DFT results

TmPt₃B in #107 was studied in DFT (PBE), where its cell volume per atom equals 15.9 Å^3/atom.
Within PBE force theorem, mean field, zinc-blende CoO in F-43m (transition: Néel) is found to have a mean-field T_N from force-theorem exchange parameters of 192 K.
Within r2SCAN+U, CoCr2O7 in R-3c is found to have a theoretical density of 2.86 g/cc and an E_hull (compound itself excluded from the hull) of 7 meV atom⁻¹.
Within r2SCAN+rVV10, Ti₂ClF₅ in #12 is found to have a shear modulus μ of 20 GPa and a modulus of elasticity in tension of 49 GPa.
Within hybrid DFT (HSE06), PbBiO₂I in #12 is found to have a theoretical band gap Eg of 2.85 eV. As measured, PbBiO2I (alloy, I4/mmm) has a band gap of 2.39 eV (optical absorption edge).
Within r2SCAN+rVV10, BaZrCl₆ in #148 is found to have a cell volume per atom of 29.7 Å^3/atom.
Within DFT (r2SCAN), MgRuIrSb in #129 is found to have a ΔHf of -0.25 eV per atom.
Within DFT (r2SCAN), ScMgSi in #189 is found to have a shear modulus μ of 57 GPa and a modulus of elasticity in tension of 138 GPa.
FeCoPt2 in Imm2 was studied in r2SCAN+rVV10, where its theoretical density equals 15.54 g/cc, its E_hull (compound itself excluded from the hull) equals 19 meV atom⁻¹, its E_coh equals 5.81 eV per atom and its electronic DOS g(EF) equals 0.47 per eV per atom.
SrV8O20 in P2 was studied in hybrid DFT (HSE06), where its largest atom-resolved magnetic moment equals 0.67 Bohr magnetons and its saturation magnetic polarisation Js equals 0.00 T.
Within DFT (r2SCAN), Ni₂PdF₆ in #136 is found to have a largest altermagnetic band splitting of 0.15 eV, an average altermagnetic (AM) splitting of opposite-spin bands of 0.034 eV and an E(lowest non-altermagnetic order) − E(lowest altermagnetic order) of 9.0 meV per magnetic atom.
Within DFT (PBE), TiNi₂ZnSb₂ in #122 is found to have a cell volume per atom of 17.6 Å^3/atom.
Within r2SCAN+rVV10, BePO3F in P2221 is found to have a cell volume per atom of 11.8 Å^3/atom.
Within DFT (r2SCAN), ScAg₂ in #139 is found to have a theoretical band gap Eg of 0.00 eV.
Within DFT (r2SCAN), Ni₂₁Be₂B₆ in #225 (remark: the magnetic order is undecided) is found to have a largest atom-resolved magnetic moment of 0.68 Bohr magnetons, a saturation magnetic polarisation Js of 0.10 T and a spin polarization ratio at the Fermi energy (absolute value) of 32 %.
Sc₃Pd₂CuAl₃ in #189 was studied in DFT (r2SCAN), where its K0 equals 113 GPa.
K2Pb2O3 in I213 was studied in DD-r2SCANH with spin-orbit coupling, where its DD-r2SCANH minimum direct gap minus fundamental gap equals 0.02 eV.
LiSc3Al3Si2 in P-62m was studied in DFT (PBE), where its cell volume per atom equals 17.2 Å^3/atom.
Within r2SCAN+U, NaVF₃ in #161 is found to have a magnetic moment per atom of 0.00 μB/atom.
NiCo₂SbO₆ in #146 was studied in DFT (r2SCAN), where its ΔHf equals -1.34 eV per atom.
Cs₂WO₃Te in #12 was studied in DFT (PBEsol), where its theoretical density equals 5.02 g/cc.
NaLu2OF5 in P1 was studied in hybrid DFT (HSE06), where its theoretical Eg (direct) equals 7.50 eV.
Within r2SCAN+rVV10, Cs₂LiPtCl₆ in #123 is found to have a ΔHf of -1.69 eV per atom.
CsLi₃TiS₄ in #160 was studied in r2SCANh, where its ΔHf equals -1.57 eV per atom.